{"compound": "Cd4SeS3", "space_group": "I4/mmm", "system": "Cl incorporated on the S sublattice", "method": "a hydrogen-like model (on r2SCAN's band mass)", "remark": "a hydrogen-like estimate", "dopant donor level below the CBM [eV]": 0.00, "energy separation between the deepest defect level and the nearest band edge [eV]": 0.00}
{"compound": "NaFeB2O5", "space_group": "P-1", "method": "DFT-r2SCAN", "magnetic moment per atom [μB per atom]": 0.00}
{"compound": "Sc6Sb3N5", "space_group": "P-3m1", "method": "DFT-r2SCAN", "crystallographic density D_x [g cm⁻³]": 5.42, "ΔE vs. competing phases [meV atom⁻¹]": 102, "atomisation energy per atom [eV atom⁻¹]": 5.60, "total DOS at the Fermi energy [per eV per atom]": 0.23}
{"compound": "Al2CTe", "space_group": "I-42d", "method": "DFT-r2SCAN", "average volume per atom [Å³/atom]": 18.7}
{"compound": "(20-21)-oriented Ho2ScHfRe6Os2 surface", "space_group": "P3m1", "method": "DFT-PBEsol", "specific surface energy [J m⁻²]": 2.76}
{"compound": "(31-1)-oriented TeSe4 surface", "space_group": "Cc", "method": "r2SCAN+rVV10", "remark": "may be polar", "specific surface energy [J m⁻²]": 0.22}
{"compound": "Sr7BeTa32O88", "space_group": "P1", "method": "DFT-r2SCAN", "formation energy per atom [eV atom⁻¹]": -3.19}
{"compound": "CdZnO2", "space_group": "Pmc21", "method": "DFT-HSE06", "average volume per atom [Å³/atom]": 14.0}
{"compound": "(112)-oriented FeGa2 surface", "space_group": "P4/mmm", "method": "DFT-r2SCAN", "specific surface energy [J m⁻²]": 1.66}
{"compound": "CeCmO4", "space_group": "R-3m", "method": "DFT-HSE06", "calculated VBM–CBM gap [eV]": 0.43}
{"compound": "ScRu2Si2", "space_group": "I4/mmm", "method": "r2SCAN+rVV10", "shear elastic modulus [GPa]": 73, "Young's modulus [GPa]": 192}
{"compound": "Zr4W3Re5", "space_group": "R-3m", "system": "(11-26) surface", "method": "DFT-PBEsol", "specific surface energy [J m⁻²]": 3.09}
{"compound": "La3ThN4", "space_group": "Pm-3m", "method": "DFT-r2SCAN", "shear elastic modulus [GPa]": 78, "Young's modulus [GPa]": 198}
{"compound": "SrMgTe2", "space_group": "Pnma", "method": "r2SCAN+rVV10", "donor level depth E_C − E_D (hydrogenic model) [meV]": 24.9, "donor Bohr radius [Å]": 16.3, "static dielectric constant for point-charge screening": 18.1}
{"compound": "Bi3O2Se3", "space_group": "I4/mmm", "method": "r2SCAN+rVV10", "crystallographic density D_x [g cm⁻³]": 8.24, "ΔE vs. competing phases [meV atom⁻¹]": 39, "atomisation energy per atom [eV atom⁻¹]": 3.48}
{"compound": "ScGaW3O12", "space_group": "P213", "method": "DFT-PBEsol", "crystallographic density D_x [g cm⁻³]": 4.63, "ΔE vs. competing phases [meV atom⁻¹]": 42}
{"compound": "KH2PO4", "space_group": "Fdd2", "experiment": "KH2PO4 (tetragonal paraelectric, I-42d): band gap = 7.6 eV", "method": "GW (G0W0 from r2SCAN)", "calculated VBM–CBM gap [eV]": 9.29}
{"compound": "ZnNiSi2O6", "space_group": "C2/c", "method": "r2SCAN+U", "magnetic moment per atom [μB per atom]": 0.00}
{"compound": "pre-perovskite PbTiO3", "experiment": "PbTiO3 (macedonite, tetragonal, P4mm): density = 7.82 g/cm³ (natural mineral)", "method": "DFT-r2SCAN", "crystallographic density D_x [g cm⁻³]": 6.84, "ΔE vs. competing phases [meV atom⁻¹]": 5, "atomisation energy per atom [eV atom⁻¹]": 5.74}
{"compound": "Mg3Mn2Ti5N10", "space_group": "P21/m", "method": "DFT-r2SCAN", "shear elastic modulus [GPa]": 146, "Young's modulus [GPa]": 356}
{"compound": "CsNbSBr4", "space_group": "C2", "method": "DFT-r2SCAN", "ε_∞ (r2SCAN)": 4.13}
{"compound": "Zn6In5GaAs6Te6", "space_group": "Pm", "method": "G0W0 with spin-orbit coupling", "calculated VBM–CBM gap [eV]": 1.20}
{"compound": "tetragonal tungsten bronze Ba3Ta5O15", "system": "neutral O vacancy, in the oxygen-rich limit", "method": "DFT-r2SCAN", "ΔE_f [eV]": 6.28}
{"compound": "ZrTi3O8", "space_group": "C222", "method": "DFT-HSE06", "calculated VBM–CBM gap [eV]": 3.78}